DFT results

Task: estimate the optB88-vdW result for CsH2PO4 (P21/m).
Answer: formation energy per atom -1.93 eV/atom
Experiment gives CsH2PO4 (P21/m) a formation enthalpy of -374 kcal/mol (298 K).

Q: What does PBE0 give for Fe2(SeO3)3 (P6_3/m)?
A: The average volume per atom is 14.7 A^3/atom.
Experiment gives it a volume of 14.04 Å³/atom (293 K, diffraction).

Q: What does PBEsol give for K2FeGe3Se8 (P2_1)?
A: The unit cell dimension a is 7.392 Å, the unit cell dimension b is 12.136 Å, the cell length c is 17.434 Å and the angle β between lattice vectors a and c is 95.85 degrees.

Q: What does PBE give for rock-salt LaS?
A: The TO phonon frequency at Γ is 252 cm^-1.

Task: estimate the r²SCAN result for C14 Laves phase NbFe2 (P6_3/mmc).
Answer: formation energy per atom -0.02 eV/atom
In experiments on it, the formation enthalpy is -61.505 kJ/mol (298 K).

Task: estimate the PBE+D3 result for Mg7Si4O14(OH)2 (C2).
Answer: calculated direct gap E_g^dir 4.49 eV

Task: estimate the vdW-DF3-opt2 result for monoclinic Li2ZrO3 (C2/c).
Answer: calculated bandgap 3.90 eV
As measured, it has a smallest direct gap of 5.5 eV (powder, UV-vis diffuse reflectance).

Q: What does RPBE give for Cr3C2 (Pnma)?
A: The effective isotropic shear modulus μ is 164 GPa, the tensile modulus (isotropic) is 417 GPa, the orientation-averaged Poisson's ratio is 0.272, the single-crystal elastic constant C11 is 463 GPa, the single-crystal elastic constant C12 is 207 GPa and the single-crystal elastic constant C13 is 218 GPa.
Measurements on Cr3C2 (Pnma) find a shear modulus of 182 GPa (polycrystal, ultrasonic interferometry), a Young's modulus of 373 GPa (orthorhombic, ceramic) and a Poisson's ratio of 0.22 (orthorhombic).

Q: What does PBEsol give for bismuth magnesium vanadium oxide (BiMg2VO6) (Pnma)?
A: The ε_inf is 4.10.

Q: What does rVV10 give for alpha-Ti (P63/mmc)?
A: The single-crystal elastic constant C33 is 193 GPa, the single-crystal elastic constant C44 is 43.2 GPa and the single-crystal elastic constant C66 is 47.2 GPa.
When Ti (P63/mmc) is measured, the C33 is 181 GPa (hcp alpha, single crystal, ultrasonic), the C44 is 46.7 GPa (single crystal, 300 K) and the C66 is 35.2 GPa (single crystal).

Q: What does revPBE give for paratellurite (TeO2)?
A: The unit cell dimension a is 5.144 Å and the cell length c is 7.860 Å.
As measured, it has a = 4.81, c = 7.613 Å (paratellurite, tetragonal).

Q: What does HSE06 give for Fe2BP3O12 (P63/m)?
A: The unit cell dimension a is 8.087 Å and the cell length c is 7.441 Å.
In the lab, it shows a = 8.035, c = 7.416 Å (293 K, diffraction).

Q: What does PBE0 give for yttrium nickel germanide (YNiGe3) (Cmmm)?
A: The unit cell dimension a is 4.047 Å, the unit cell dimension b is 21.514 Å and the cell length c is 4.070 Å.
In experiments on it, a = 4.054, b = 21.52, c = 4.062 Å (orthorhombic SmNiGe3-type, 300 K, Cmmm setting, powder x-ray diffraction with Si reference, on the paper's own axes).

Task: estimate the PBE0 result for rutile-type ZnF2.
Answer: low-frequency dielectric constant 7.7

Q: What does PBE0 give for Ti2CS (P6_3/mmc)?
A: The unit cell dimension a is 3.176 Å and the cell length c is 11.165 Å.
In the lab, Ti2CS (P63/mmc) shows a = 3.21, c = 11.22 Å (MAX phase).

Task: estimate the OFR2 result for CaAlSiN3 (Cc).
Answer: average volume per atom 11.7 A^3/atom